First-principles data

| crystal | space group | system | functional | remark | result | experiment |
|---|---|---|---|---|---|---|
| Li7TaAs4 | C2/c | - | rSCAN | doubtful: it includes the strain energy of another functional's geometry | formation enthalpy -0.82 eV/atom | - |
| Na2TaNbO6 | Pmm2 | at 9 GPa | HSE06@PBE | - | calculated band gap 3.95 eV | - |
| Mn$_{7}$FeNi$_{8}$ | Fmmm | - | revPBE | - | net spin moment 2.16 μ_B/atom | - |
| NaLiNb$_{2}$O$_{6}$ | R3 | - | DFT (PBE) | doubtful: it includes the strain energy of another functional's geometry | formation enthalpy -2.43 eV/atom | - |
| Sr2PbO4-type cadmium stannate | - | - | DFT (PBE) | - | cell volume per atom 13.1 Å^3/atom | volume 12.51 Å³/atom (diffraction) |
| MnFe2CoB2 | Cm | -0.8% biaxial strain in the (001) plane | DFT (PBE) | - | lattice parameter a 7.008 angstrom; cell parameter along the b axis 4.146 angstrom; c lattice constant 5.033 angstrom; density 7.817 g/cm^3; mean nearest-neighbor separation 2.121 angstrom; shortest B–X distance (X in the first shell) 2.072 angstrom | - |
| Pb$_{2}$ZnF$_{6}$ | I4/mmm | 7.5 GPa | rVV10 | - | calculated E$_{g}$^dir 4.296 eV | - |
| TaNb$_{3}$AsP$_{3}$ | Cm | biaxial ε$_{∥}$ = +2%, (001) plane | DFT (PBEsol) | - | E(ε) − E(0) 12.40 meV per atom; average in-plane stress (tensile positive) 6.281 GPa | - |
| La$_{2}$FeAlO$_{6}$ | R$\bar{3}$ | biaxial ε$_{∥}$ = +1.6%, (0001) plane | HSEsol | doubtful: the cells may be in different spin or electronic states, so their differences needn't come from the stated change | net spin moment 0.30 μ_B/atom | - |
| PbHfO$_{3}$ (lead hafnate) | Amm2 | biaxial ε$_{∥}$ = +2.4%, (100) plane | DFT (PBEsol) | - | conduction-band effective mass 0.35 mₑ | - |
| Al2PSb | R3m | -0.8% biaxial strain in the (11-20) plane | PET-OMAD-S (machine-learned potential) | - | lowest q = 0 optical phonon frequency ν$_{opt}$ (minus sign if imaginary) 66.74 cm-1 | - |
| ordered Ge$_{0.125}$Si$_{0.875}$ | R3 | +1.12% [1$\bar{1}$00]/[0001] shear strain | DFT-LDA | - | DOS near E$_{F}$ (about ±0.2 eV) 0.109 states/eV per atom; E(ε) − E(0) 0.474 meV per atom; stress in shear 0.748 GPa | - |
| ordered CdSe$_{0.5}$Te$_{0.5}$ | P4/mmm | - | r2SCAN meta-GGA | - | DOS near E$_{F}$ (about ±0.2 eV) 0.278 states/eV per atom; Fermi velocity averaged over the Fermi surface 4.106 10⁵ m/s | - |
| bcc niobium | - | - | r2SCAN meta-GGA | - | compression modulus 175 GPa | bulk modulus 170.2 GPa (298 K, isothermal) |
| MnRhGe | P$\bar{6}$2m | - | DFT (PBEsol) | - | cell volume per atom 14.3 Å^3/atom | MnRhGe (Ima2): volume 14.71 Å³/atom (diffraction) |
| EuGeN$_{2}$ | P3m1 | biaxial ε$_{∥}$ = +1%, (0001) plane | DFT (PBEsol) | - | strain perpendicular to the (0001) plane -1.048 % | - |